{"formula": "monoclinic Sc3In3Ga2N8", "sg": "C2/m, #12", "case": "neutral indium vacancy (V(In)) (site 2 of 2), 48-atom supercell, referenced to the pure elements", "xc": "OFR2", "remark": "doubtful: it includes the strain energy of another functional's geometry", "defect formation energy [eV]": 4.00}
{"formula": "1T-ZrTe2", "sg": "P-3m1", "case": "Ru substituting for Zr, 1 in 9", "xc": "r²SCAN", "remark": "doubtful: it includes the strain energy of another functional's geometry", "energy of substitution [eV]": 3.45}
{"formula": "Ga4N3P", "case": "(11-20) film, about 8 Å thick (on the ordered crystal's own axes), with As for the outermost P", "xc": "HSE06", "EA [eV]": 3.92}
{"formula": "rhombohedral SrNiCu2", "sg": "R3m, #160", "case": "neutral carbon interstitial (C(i)), 32-atom supercell, referenced to the pure elements", "xc": "PET-MAD-S 1.6 (machine-learned potential)", "defect formation energy [eV]": 1.46}
{"formula": "Co3IrAl2Ga2", "sg": "Pmmm", "xc": "HSE06", "remark": "doubtful", "volume per atom [Å³/atom]": 12.5}
{"formula": "χ-Fe5C2", "case": "(001) face, film thickness 9.7 Å", "xc": "PBEsol+DMFT", "largest long-lived d-shell local moment in the paramagnetic state [μ_B]": 2.307, "maximum equal-time d-shell moment [μ_B]": 2.638}
{"formula": "orthorhombic ordered Na0.75Li0.25S", "sg": "C222, #21", "xc": "r²SCAN", "remark": "doubtful", "harmonic mean of the directional hole effective masses [m_0]": 1.150}
{"formula": "trigonal MgZn2O3", "sg": "P-3m1, #164", "case": "(10-10) face, film thickness 7.8 Å", "xc": "HSE06", "calculated E_g [eV]": 2.46, "lab value": "MgZn2O3 (alloy, P63mc): band gap 3.99 eV (film, optical transmission)"}